Computed values

| Compound | Symmetry | System | measured | Functional | Calculated Eg [eV] |
|---|---|---|---|---|---|
| HfMn2As2 | I4/mmm | -0.5% biaxial strain in the (110) plane | - | DFT-HSE06 | 0.00 |
| SrTi3O7 | P2_1/m | +2% uniaxial strain along [100] | - | DFT-HSE06 | 4.02 |
| W2Mo2P5As3 | Cm | at 3 GPa | - | DFT-r2SCAN | 0.00 |
| beta-GaSe | P6_3/mmc | +2% uniaxial strain along [11-20], other dimensions held | unstrained GaSe (P63/mmc): band gap = 2.0 eV | GLLB-SC | 1.63 |
| LaMn2Sn2 | I4/mmm | - | - | PBEsol+U | 0.00 |
| Ti5Ni3 | Im-3m | - | - | HSE12s | 0.00 |
| YGeTaO6 | P-31m | - | - | DFT-HSE06 | 4.42 |
| ErCu2As2 | P-3m1 | on the lattice of UCu2As2 | - | DFT-r2SCAN | 0.00 |
| α-Na2UO4 | - | - | - | LDA+SOC | 1.59 |
| Ba2NiPtSe6 | P-3m1 | - | - | PBEsol+DMFT | 0.00 |
| LaBiIn2O6 | P-6m2 | - | - | DFT-PBEsol | 1.35 |
| RuCo3Pt2Ni2 | P-4m2 | at 4 GPa | - | PBEsol+DMFT | 0.00 |